Simulation summary

crystal, space group, case, functional, remark, result, measured
W3MoS3Se5, #6, -, HISS, -, theoretical widest DOS gap near the Fermi level E_F 1.446 eV; theoretical energy gap between occupied and unoccupied states 1.446 eV, -
scheelite-type yttrium vanadate, #88, "Y-site Lu, substituted fraction x = 1/8", HSE, -, theoretical widest DOS gap near the Fermi level E_F 4.335 eV; theoretical energy gap between occupied and unoccupied states 4.335 eV, "undoped YVO4 (zircon, I41/amd): band gap = 3.8 eV (single crystal, optical absorption and reflectance)"
Fr2VOF5, #107, "O-site S, substituted fraction x = 1/4", DD-RSH-CAM, -, theoretical widest DOS gap near the Fermi level E_F 5.731 eV; theoretical energy gap between occupied and unoccupied states 5.731 eV, -
Pb5Sn2Se6Te, #1, -, HSE, -, theoretical widest DOS gap near the Fermi level E_F 0.334 eV; theoretical energy gap between occupied and unoccupied states 0.334 eV, -
SrScAgSSe2, #63, "neutral Sc vacancy, supercell size: 36 atoms", r2SCAN-L, -, theoretical widest DOS gap near the Fermi level E_F 0.788 eV; theoretical energy gap between occupied and unoccupied states 0.000 eV, -
Ca6GeO8, #225, "neutral O interstitial, supercell size: 30 atoms", B3PW91, -, theoretical widest DOS gap near the Fermi level E_F 4.790 eV; theoretical energy gap between occupied and unoccupied states 4.790 eV, -
Sr2AsCl, #166, "neutral interstitial Li, supercell size: 28 atoms", HSE, -, theoretical widest DOS gap near the Fermi level E_F 1.946 eV; theoretical energy gap between occupied and unoccupied states 0.000 eV, -
Cd2Zn3S3Se2, #44, -, HSE, -, theoretical widest DOS gap near the Fermi level E_F 2.241 eV; theoretical energy gap between occupied and unoccupied states 2.241 eV, -
RbKS, Pnma, "Cs substituting for Rb, 1 in 8", HSE, -, theoretical widest DOS gap near the Fermi level E_F 3.303 eV; theoretical energy gap between occupied and unoccupied states 3.303 eV, -
RbSnSe2S, #2, "S-site Te, 25% Te doping", r2SCAN+rVV10, -, theoretical widest DOS gap near the Fermi level E_F 1.422 eV; theoretical energy gap between occupied and unoccupied states 1.422 eV, -
CuCd2GaS4, #8, "neutral antisite Cd on the Ga sublattice, supercell size: 32 atoms", r2SCAN+D4, -, theoretical widest DOS gap near the Fermi level E_F 0.583 eV; theoretical energy gap between occupied and unoccupied states 0.000 eV, -
Ag2HgSnS2Se2, C2, -, HSE, -, theoretical widest DOS gap near the Fermi level E_F 0.702 eV; theoretical energy gap between occupied and unoccupied states 0.702 eV, -
Cd7S3SeTe3, Cm, "I substituting for Te (site 1 of 3), 1 in 9", r²SCAN, doubtful, theoretical widest DOS gap near the Fermi level E_F 0.318 eV, -
ScAgCr2O8, #119, "neutral Cr vacancy (site 1 of 2), supercell size: 36 atoms", RS-DDH, -, theoretical widest DOS gap near the Fermi level E_F 1.748 eV; theoretical energy gap between occupied and unoccupied states 1.748 eV; net magnetic moment of the simulation cell (spin only) 4 μB; largest atomic spin magnetic moment 0.647 μB, -
gallium monoselenide, -, "neutral Ga vacancy in a sheet, supercell size: 36 atoms", HSE, -, theoretical widest DOS gap near the Fermi level E_F 1.357 eV; net magnetic moment of the simulation cell (spin only) 1 μB; largest atomic spin magnetic moment 0.040 μB, -
FrAg2CuSe2, #12, -, GGA-PBEsol, -, theoretical widest DOS gap near the Fermi level E_F 1.645 eV; theoretical energy gap between occupied and unoccupied states 1.645 eV, -
Mg3BN3, P4/mmm, "Ge substituting for B, 1 in 8", HSE, -, theoretical widest DOS gap near the Fermi level E_F 1.639 eV; theoretical energy gap between occupied and unoccupied states 0.000 eV, -
CuGa3As2Se2, #115, -, r2SCANh, -, theoretical widest DOS gap near the Fermi level E_F 0.932 eV; theoretical energy gap between occupied and unoccupied states 0.932 eV, -
cesium calcium tribromide, #63, "Cs-site Rb, substituted fraction x = 1/6", HSE, -, theoretical widest DOS gap near the Fermi level E_F 5.554 eV; theoretical energy gap between occupied and unoccupied states 5.554 eV, -
Hf2SnSe5Te, Cm, -, HSE06+D3(BJ), -, theoretical widest DOS gap near the Fermi level E_F 0.383 eV; theoretical energy gap between occupied and unoccupied states 0.383 eV, -
ringwoodite (dimagnesium silicate), -, "Mg-site Mo, substituted fraction x = 1/16", HISS, doubtful, theoretical widest DOS gap near the Fermi level E_F 3.906 eV, "undoped Mg2SiO4 (forsterite, Pnma): band gap = 8.7 eV (300 K, normal-incidence specular reflectance)"
Cs2AuBr7, #139, "neutral Br vacancy (next to 1 Br), supercell size: 30 atoms", HISS, -, theoretical widest DOS gap near the Fermi level E_F 1.390 eV; theoretical energy gap between occupied and unoccupied states 0.077 eV; net magnetic moment of the simulation cell (spin only) 1 μB; largest atomic spin magnetic moment 0.389 μB, -
In2Al3Sb5, Cm, -, GGA-PBEsol, -, theoretical widest DOS gap near the Fermi level E_F 0.581 eV; theoretical energy gap between occupied and unoccupied states 0.581 eV, -
distrontium stannate, #138, "Sn-site Se, substituted fraction x = 1/4", r2SCAN+rVV10, -, theoretical widest DOS gap near the Fermi level E_F 1.957 eV; theoretical energy gap between occupied and unoccupied states 1.957 eV, "undoped Sr2SnO4 (Cmce): optical gap = 4.6 eV (roughly, at an unstated temperature, by optical absorption)"
rhombohedral gallium(III) fluoride, -, "neutral F vacancy, supercell size: 32 atoms", CAM-B3LYP, -, theoretical widest DOS gap near the Fermi level E_F 5.731 eV; theoretical energy gap between occupied and unoccupied states 3.959 eV; net magnetic moment of the simulation cell (spin only) 1 μB; largest atomic spin magnetic moment 0.172 μB, undoped GaF3 (R-3c): band gap = 9.8 eV
ZnO, P3m1, "neutral H interstitial, 30-atom cell", GGA-PBEsol, -, theoretical widest DOS gap near the Fermi level E_F 0.422 eV; theoretical energy gap between occupied and unoccupied states 0.000 eV, undoped ZnO (phase not stated): band gap = 3.37 eV (intrinsic ZnO)
galena (lead monosulfide), #225, "Pb-site Pd, substituted fraction x = 1/16", HSE, -, theoretical widest DOS gap near the Fermi level E_F 0.368 eV; theoretical energy gap between occupied and unoccupied states 0.000 eV, "undoped PbS (cubic, Fm-3m): band gap = 0.41 eV (298 K)"
ordered Hf0.75Zr0.25O2, #121, "Hf-site Nb (site 2 of 2), substituted fraction x = 1/12", HSE, -, theoretical widest DOS gap near the Fermi level E_F 3.241 eV; theoretical energy gap between occupied and unoccupied states 1.770 eV; net magnetic moment of the simulation cell (spin only) 1 μB, -
LiFeCl4, #82, "Li-site Zn, substituted fraction x = 1/5", r²SCAN, -, theoretical widest DOS gap near the Fermi level E_F 1.780 eV; theoretical energy gap between occupied and unoccupied states 0.037 eV, -
RbPtO6I, #149, "neutral Pt interstitial, supercell size: 27 atoms", GGA-PBEsol, -, theoretical widest DOS gap near the Fermi level E_F 0.723 eV; theoretical energy gap between occupied and unoccupied states 0.723 eV, -
AgAlS2, P3m1, "Ru substituting for Ag, 1 in 9", HSE, doubtful, theoretical widest DOS gap near the Fermi level E_F 1.872 eV, "undoped AgAlS2 (I-42d): band gap = 3.13 eV (single crystal, room-temperature gap)"
zinc-blende cadmium(II) telluride, #216, "Cd-site Fe, substituted fraction x = 1/16", GGA-PBEsol, -, theoretical widest DOS gap near the Fermi level E_F 0.379 eV; theoretical energy gap between occupied and unoccupied states 0.000 eV, undoped CdTe (F-43m): band gap = 1.45 eV (298 K)